[DFT-PBEsol] CrMoN2 [P-3m1] (remark: doubtful): density of states N(E) averaged over approximately EF ± 0.2 eV = 0.679 states/eV per atom, Fermi velocity averaged over the Fermi surface = 4.368 10⁵ m/s
[revPBE] FeAl [Pm-3m]: density of states N(E) averaged over approximately EF ± 0.2 eV = 1.052 states/eV per atom, Fermi velocity averaged over the Fermi surface = 3.279 10⁵ m/s, spin polarisation near the Fermi level = -73.14 %, maximum local spin moment = 0.706 μB [measured: ordered moment 0 μB (for Fe)]
[DFT (LDA)] Ag3Sb [Pmmn, No. 59], ε_biax = +1% in the (010) plane: density of states N(E) averaged over approximately EF ± 0.2 eV = 0.232 states/eV per atom
[DFT-PBE] Si2TaTi [R-3m, No. 166], +2% equibiaxial strain in (0001), other strain components zero: density of states N(E) averaged over approximately EF ± 0.2 eV = 0.645 states/eV per atom, Fermi velocity averaged over the Fermi surface = 3.874 10⁵ m/s, strain energy = 11.08 meV atom⁻¹, mean in-plane normal stress in the tension-positive convention = 5.198 GPa
[DFT-r2SCAN] Pd6GeSi2 [P-62m], +2% biaxial strain in the (0001) plane: density of states N(E) averaged over approximately EF ± 0.2 eV = 0.199 states/eV per atom, mean in-plane normal stress in the tension-positive convention = 1.578 GPa
[DFT-PBE] 1T-NbSe2, fixed CrSe2 cell: density of states N(E) averaged over approximately EF ± 0.2 eV = 0.717 states/eV per atom, Fermi velocity averaged over the Fermi surface = 3.959 10⁵ m/s
[DFT-PBE] Ba2O6TaTi [P4/mmm, No. 123]: density of states N(E) averaged over approximately EF ± 0.2 eV = 0.221 states/eV per atom
[PBE+D3(BJ)] CuLa2S4 [I4/mmm, No. 139]: density of states N(E) averaged over approximately EF ± 0.2 eV = 0.186 states/eV per atom
[DFT-r2SCAN] AgCoMo3Nb3 [R3, No. 146], ε_biax = +1.5% in the (0001) plane: density of states N(E) averaged over approximately EF ± 0.2 eV = 0.953 states/eV per atom, spin polarisation near the Fermi level = 15.37 %, maximum local spin moment = 1.678 μB
[DFT-PBE] NiSi2 [Fm-3m, No. 225], -2.25% axial strain along [110] at fixed cross-section: density of states N(E) averaged over approximately EF ± 0.2 eV = 0.299 states/eV per atom, Fermi velocity averaged over the Fermi surface = 6.580 10⁵ m/s, strain energy = 4.841 meV atom⁻¹, uniaxial stress (tension positive) = -5.364 GPa
[DFT-PBEsol] Hf3N5Nb2 [R-3m, No. 166], +0.5% uniaxial strain parallel to [1-100]: density of states N(E) averaged over approximately EF ± 0.2 eV = 0.350 states/eV per atom, strain energy = 0.326 meV atom⁻¹, uniaxial stress (tension positive) = 1.777 GPa
[DFT (LDA)] L12 PtFe3 [Pm-3m]: density of states N(E) averaged over approximately EF ± 0.2 eV = 1.425 states/eV per atom, Fermi velocity averaged over the Fermi surface = 2.907 10⁵ m/s, spin polarisation near the Fermi level = -0.40 %, maximum local spin moment = 2.349 μB [measured: ordered moment 2.7 μB (Cu3Au type, for Fe, 4.2 K, atomically ordered)]
[vdW-DF2] CoH3Zr [Cmcm, No. 63], without spin polarization: density of states N(E) averaged over approximately EF ± 0.2 eV = 0.593 states/eV per atom, energy relative to the ferromagnetically initialized state = 45.93 meV per Co atom
[DFT-r2SCAN] N5NbTi4 [I4/m, No. 87], +3% equibiaxial strain in (001), other strain components zero: density of states N(E) averaged over approximately EF ± 0.2 eV = 0.397 states/eV per atom, strain energy = 35.83 meV atom⁻¹, mean in-plane normal stress in the tension-positive convention = 18.38 GPa
[DFT-PBEsol] beta-MoGe2 [I4/mmm]: density of states N(E) averaged over approximately EF ± 0.2 eV = 0.237 states/eV per atom, Fermi velocity averaged over the Fermi surface = 4.005 10⁵ m/s, relative energy vs. the Pnma polymorph = 7.93 meV atom⁻¹
[DFT-PBEsol] Cu: density of states N(E) averaged over approximately EF ± 0.2 eV = 0.296 states/eV per atom, Fermi velocity averaged over the Fermi surface = 10.98 10⁵ m/s, modulus of rigidity (Hill average) = 58.61 GPa, aggregate Young's modulus Y (VRH) = 157.3 GPa, elastic stiffness constant C11 = 205.3 GPa, elastic stiffness constant C12 = 145.6 GPa [measured: shear modulus 48.3 GPa (293 K, 99.9% purity), Young's modulus 117 GPa (bulk material), C11 168.4 GPa (cubic, single crystal, 298 K), C12 121 GPa (fcc, single crystal, 298 K)]
[DFT (LDA)] Re3B [Cmcm], -0.75% biaxial strain in the (001) plane: density of states N(E) averaged over approximately EF ± 0.2 eV = 0.556 states/eV per atom, strain energy = 2.563 meV atom⁻¹, mean in-plane normal stress in the tension-positive convention = -4.621 GPa
[DFT-r2SCAN] FeNiPdPt [P4/mmm, No. 123]: density of states N(E) averaged over approximately EF ± 0.2 eV = 0.575 states/eV per atom, spin polarisation near the Fermi level = -50.09 %, maximum local spin moment = 3.331 μB
[PW91] MoAg [R-3m], on the lattice of MoCu: density of states N(E) averaged over approximately EF ± 0.2 eV = 0.681 states/eV per atom, Fermi velocity averaged over the Fermi surface = 6.482 10⁵ m/s
[DFT-PBE] Nb2CS2, sheet: density of states N(E) averaged over approximately EF ± 0.2 eV = 0.273 states/eV per atom
[DFT (LDA)] NbRu2Al [P4/mmm], +2.4% uniaxial strain along [100], other dimensions held: density of states N(E) averaged over approximately EF ± 0.2 eV = 0.329 states/eV per atom
[rev-vdW-DF2] GePd2Pt2Si3 [Pm, No. 6]: density of states N(E) averaged over approximately EF ± 0.2 eV = 0.267 states/eV per atom
[RPBE] MnRu3 [Cmmm, No. 65]: density of states N(E) averaged over approximately EF ± 0.2 eV = 1.561 states/eV per atom, Fermi velocity averaged over the Fermi surface = 3.253 10⁵ m/s, spin polarisation near the Fermi level = 10.24 %, maximum local spin moment = 2.945 μB
[DFT (LDA)] rock salt FeO, +2% equibiaxial strain in (001), other strain components zero (remark: doubtful): density of states N(E) averaged over approximately EF ± 0.2 eV = 0.906 states/eV per atom, spin polarisation near the Fermi level = -52.81 %, strain energy = 7.054 meV atom⁻¹
[WC] Cr6CoCu [P-6m2], on the lattice of V6CoCu: density of states N(E) averaged over approximately EF ± 0.2 eV = 1.352 states/eV per atom, spin polarisation near the Fermi level = -12.42 %, maximum local spin moment = 1.298 μB
[r2SCAN+rVV10] Al5Au4Cu [P-6m2, No. 187]: density of states N(E) averaged over approximately EF ± 0.2 eV = 0.359 states/eV per atom
[PBEsol+U] Cu2O4Sn [I-42m, No. 121]: density of states N(E) averaged over approximately EF ± 0.2 eV = 0.301 states/eV per atom
[DFT-r2SCAN] Ge2NaZn2 [I4/mmm, No. 139], +2% uniaxial strain parallel to [001]: density of states N(E) averaged over approximately EF ± 0.2 eV = 0.182 states/eV per atom, strain energy = 2.691 meV atom⁻¹, uniaxial stress (tension positive) = 2.514 GPa
[DFT-PBEsol] F3NbRb [Pm-3m, No. 221], at 12 GPa: density of states N(E) averaged over approximately EF ± 0.2 eV = 1.003 states/eV per atom
[DFT-r2SCAN] AuCuIn2Sn6 [C2, No. 5] (remark: doubtful): density of states N(E) averaged over approximately EF ± 0.2 eV = 0.370 states/eV per atom
[DFT-PBE] CrN2Nb [Pmm2, No. 25], +2.4% axial strain along [001] at fixed cross-section: density of states N(E) averaged over approximately EF ± 0.2 eV = 0.506 states/eV per atom, Fermi velocity averaged over the Fermi surface = 2.433 10⁵ m/s, strain energy = 10.28 meV atom⁻¹, uniaxial stress (tension positive) = 13.67 GPa
[DFT-PBE] AuI6InK2 [P4/mmm, No. 123], at 2 GPa (remark: doubtful): density of states N(E) averaged over approximately EF ± 0.2 eV = 0.106 states/eV per atom